We ran RPBE on monoclinic InGaAlP₃ (indium gallium aluminum phosphide) (space group Cm, no. 8) (-3% [010] uniaxial strain) (remark: doubtful) and found that its electron effective mass is 0.35 m_e.
When cubic Li-Rh-Pt-Bi compound LiRhPtBi (space group F4̄3m, no. 216) is calculated with rSCAN, the mean Fermi velocity is 3.026 10⁵ m/s.
When orthorhombic Na₂TiO₃ (sodium titanium oxide) (space group Immm, no. 71) is calculated with PBEsol, the bulk modulus is 113 GPa.
We ran PBE on orthorhombic V₂TaNbO₈ (vanadium tantalum niobium oxide) (space group C222, no. 21) (-4.5% isotropic strain within the (001) plane) and found that its longest distance from O to its first shell of neighbours is 2.033 Å and its strain normal to the (001) plane is 4.770 %.
When trigonal FeAl₂F₉ (iron aluminum fluoride) (space group P3̄m1, no. 164) (-1% isotropic strain within the (0001) plane) is calculated with LDA, the magnetic moment is 0.42 μB/atom.
We ran PBE on WNb (space group Pm-3m) and found that its density is 13.57 g/cm³, its mean distance to the nearest neighbour is 2.802 Å, its lattice constant a is 3.235 Å and its mean distance from the Nb site to its 8 nearest neighbours is 2.802 Å.
When rhombohedral In₄AlP₅ (indium aluminum phosphide) (space group R3m, no. 160) (-2% isotropic strain within the (0001) plane) is calculated with LDA, the volume is 23.2 Å³/atom.
When NiIn2SnO6 (space group P-6m2) is calculated with optB88-vdW, the formation energy is -1.45 eV/atom.
When Ge-IV is calculated with LAK, the density of states within about 0.2 eV of the Fermi level is 0.091 states/eV per atom.
When trigonal ScGe₂SbTe₅ (space group P3m1, no. 156) (-0.8% [11̄00] uniaxial strain) is calculated with rev-vdW-DF2, the volume is 29.0 Å³/atom.
When monoclinic TiSn₂S₃Se₃ (space group Cm, no. 8) is calculated with r2SCAN+rVV10, the volume is 23.7 Å³/atom.
We ran LDA on hexagonal WN (space group P6̄m2, no. 187) and found that its volume is 9.9 Å³/atom. In experiments on it, the volume is 10.23 Å³/atom (diffraction).